KLuO2 (R-3m) was studied in hybrid DFT (HSE06), where its theoretical smallest direct gap equals 5.38 eV, its theoretical SOC-corrected band gap equals 5.33 eV, its crystal density equals 6.64 g/cm³ and its decomposition energy (negative if stable) equals -158 meV per atom. Within hybrid DFT (HSE06), 4H-Ge is found to have a theoretical smallest direct gap of 0.55 eV. Within hybrid DFT (HSE06), Ag2BeSiO4 (I-4, tetragonal) is found to have a theoretical smallest direct gap of 3.08 eV. Ca2MgSiF2 (P63/mmc, hexagonal) was studied in hybrid DFT (HSE06), where its theoretical smallest direct gap equals 1.27 eV. WO3 (P3, trigonal) was studied in HSEsol, where its theoretical smallest direct gap equals 3.00 eV, its crystal density equals 7.08 g/cm³ and its decomposition energy (negative if stable) equals 24 meV per atom. Experiment gives WO3 (P21/c) a smallest direct gap of 3.5 eV (direct optical gap, photoelectrochemical) and a density of 7.16 g/cm³ (crystalline, approximate). Within hybrid DFT (HSE06), CuBS2 (Pca21, orthorhombic) is found to have a theoretical smallest direct gap of 3.10 eV. In the lab, CuBS2 (I-42d) shows a band gap of 3.61 eV (powder, UV-Vis diffuse reflectance). Within r²SCAN+rVV10, HfNbONS2 (P21, monoclinic) is found to have a theoretical smallest direct gap of 2.09 eV. ZrO(SeO3) (P21/m, monoclinic) was studied in hybrid DFT (HSE06), where its theoretical smallest direct gap equals 5.39 eV.